Computed values

Mg2SiO4 (magnesium orthosilicate) (space group Pmma) by r2SCAN → atomic volume 9.9 A^3/atom; vs lab value: Mg2SiO4 (Pnma): volume = 10.34 Å³/atom (diffraction)
CrBa2SbO6 (space group P-6m2) by r2SCAN+rVV10 → maximum local magnetic moment 2.31 μB, saturation magnetisation μ_0M_s 0.00 T, FM stabilisation energy against the most favourable competing order -85 meV per magnetic atom
NaPb2FeO6 (space group Pm) by r2SCAN+U → heat of formation -1.32 eV atom⁻¹
calcite-type manganese(II) carbonate by spin-polarised G0W0 from r2SCAN → lowest empty d level relative to the conduction band minimum (G0W0 on top of r²SCAN) 0.00 eV
CdNaBr3 (space group R-3) by G0W0 from r2SCAN, before the exciton → computed fundamental gap from G0W0 without electron–hole interaction 5.25 eV
Re2BaB6 (space group Immm) by r2SCAN → net magnetization 0.00 μB/atom
Rb3CsS2 (space group P21/m) by r2SCAN+rVV10 → D_calc 3.56 g/cm^3, ΔE vs. competing phases 1 meV per atom, energy of cohesion 2.82 eV atom⁻¹
SnCoRh2 (space group I4/mmm) by r2SCAN → atomic volume 14.7 A^3/atom
CoCsBr3 (space group P63/mmc) by PBE → D_calc 4.37 g/cm^3, ΔE vs. competing phases 24 meV per atom, energy of cohesion 2.92 eV atom⁻¹
ZnIrHfLu (space group P4/nmm) by r2SCAN → heat of formation -0.70 eV atom⁻¹
AlVTiN (space group P-3m1) by r2SCAN → heat of formation -1.08 eV atom⁻¹
CsBF4 (cesium fluoroborate) (space group I41/amd) by r2SCAN → D_calc 3.57 g/cm^3, energy of cohesion 4.99 eV atom⁻¹; vs lab value: CsBF4 (barite type, Pnma): density = 3.305 g/cm³
BiBaLi (space group P63/mmc) by HSE06 → net magnetization 0.00 μB/atom
SrZn2P2 (space group P-3m1) by r2SCAN, of the electrons alone, at long wavelengths → refractive index 3.086, optical anisotropy Δn 0.097
Sr2BN2Br (space group R-3m) by r2SCAN+rVV10 → D_calc 3.80 g/cm^3, ΔE vs. competing phases -33 meV per atom, energy of cohesion 5.18 eV atom⁻¹; vs lab value: Sr2BN2Br (trigonal): density = 3.77 g/cm³ (X-ray density)
VP2O7 (space group Fdd2) by PBEsol → magnitude of the largest tight-binding hopping matrix element of the frontier d bands 0.034 eV, frontier d-level spread 0.00 eV, frontier d-band width 0.36 eV, dimensionality of the network of ions linked by large transfer integrals 3